chalcopyrite CdGeP2, +1.6% isotropic strain within the (110) plane by HSE06 -> E_onset (α = 10 μm⁻¹) 2.533 eV, reflectivity at 589 nm 31.49 %, n(589 nm) 3.550, Im(ñ) at 589 nm 0.163, n(193 nm) 1.947, Im(ñ) at 193 nm 2.480; vs experiment: unstrained CdGeP2 (chalcopyrite, I-42d): refractive index = 3.15 (at 10600 nm)
LiNCO (R3m) by PET-MAD-S 1.6 (machine-learned potential) -> average volume per atom 10.8 A^3/atom
Y5Ge2O12 (C2/m), [100] axis strained uniaxially by -1.2% by r2SCAN -> average volume per atom 12.7 A^3/atom
Mg2Ge2Sb3P (C2) by MACE-MPA-0 (machine-learned potential) -> formation energy from the elements -0.11 eV per atom
yttrium hafnium nitride (Y5HfN6) (C2/m), 5 GPa by MS0 -> density of states within about 0.4 eV of the Fermi energy 0.117 states/eV per atom
Be-Fe-Sn compound Be4FeSn (F-43m) by AM05 -> hole effective mass (harmonic mean over directions) 0.409 mₑ, GH 105.0 GPa, E_VRH 257.3 GPa, stiffness matrix element C11 318.1 GPa, stiffness matrix element C12 75.07 GPa
indium scandium nitride (InSc4N5) (I4/m) by r2SCAN -> formation energy from the elements -1.74 eV per atom
Al4Ga4P5As3 (Pmm2), 4 GPa by r2SCAN -> distance from arsenic to the furthest atom in its first coordination sphere 2.407 Å, ΔV/V0 -4.239 %
hafnium zirconium tantalum sulfide (HfZrTaS6) (Cm) by v2-sregTM -> density of states within about 0.2 eV of the Fermi energy 0.335 states/eV per atom
SiH4 (I-43m) by rVV10 (remark: doubtful: two programs disagree under rVV10) -> average volume per atom 12.7 A^3/atom
ZnSiO3 (R32), -1% biaxial strain in the (0001) plane by SevenNet-l3i5 (machine-learned potential) -> average volume per atom 9.1 A^3/atom; vs experiment: unstrained ZnSiO3 (C2/c): volume = 11.05 Å³/atom (diffraction)
silver tin telluride (Ag4SnTe4) (I-42m) by PBEsol -> average volume per atom 28.4 A^3/atom
CrRbTeO6 (P312), 10 GPa by PBEsol+DMFT -> largest persistent d-electron local moment in the paramagnet 1.008 μ_B, max. instantaneous d moment 1.831 μ_B, quasiparticle mass renormalisation 3.752
tungsten titanium tin selenide (WTiSn2Se8) (C2/m), +0.5% isotropic strain within the (001) plane by MACE-MPA-0 (machine-learned potential) -> average volume per atom 26.1 A^3/atom
rhodium germanide (Rh8Ge) (I4/mmm), ε_biax = +3% in the (110) plane, all other strains zero by r2SCAN -> mean NN distance 2.695 Å, minimum first-shell distance around Ge 2.706 Å, distance from germanium to the furthest atom in its first coordination sphere 2.824 Å
magnesium molybdenum nitride (MgMoN2) (P63mc) by PET-OMAD-S (machine-learned potential) -> average volume per atom 10.7 A^3/atom; vs experiment: MgMoN2 (P63/mmc): volume = 9.68 Å³/atom (298 K, diffraction)
Gd-Pd-Al compound GdPdAl (P-62m) by r2SCAN -> average volume per atom 20.2 A^3/atom
lead cadmium sulfide (Pb6CdS7) (I4/mmm), +1% isotropic strain within the (001) plane by PBEsol -> energy difference ΔE with respect to the unstrained lattice 2.091 meV/atom, ⟨σ∥⟩ (tension positive) 1.402 GPa
Sn3NO4F3 (R3) by SevenNet-l3i5 (machine-learned potential) -> bulk modulus 10 GPa
Sc3IrZn2 (P4/mmm) by r2SCAN-L -> average volume per atom 17.9 A^3/atom
La-Fe-Ga compound LaFeGa5 (P4/mmm) by PBEsol (remark: not the ground state; doubtful) -> crystal density 7.094 g/cm³, mean NN distance 2.635 Å, unit-cell parameter a 4.275 Å, cell length c 6.960 Å, ⟨d⟩ from the La site to its 14 NNs 3.123 Å
La-Ga compound La5Ga4 (C2/m) by MGGAC -> density of states within about 0.2 eV of the Fermi energy 0.705 states/eV per atom
M'-TaYO4, under +1.2% shear between [100] and [010] by HSE06 -> calculated VBM–CBM gap 5.76 eV; vs experiment: unstrained TaYO4 (P2/c): band gap = 5.1 eV (powder, absorption edge and luminescence excitation)
Li2MgSiTe4 (I-42m) by PBEsol -> stiffness matrix element C33 33.94 GPa, stiffness matrix element C44 10.01 GPa, Poisson's ratio (Hill) 0.350, isotropic aggregate VP 3.233 km/s, transverse sound velocity vt of the polycrystalline aggregate 1.555 km/s, Debye temperature from elastic wave velocities 167.9 K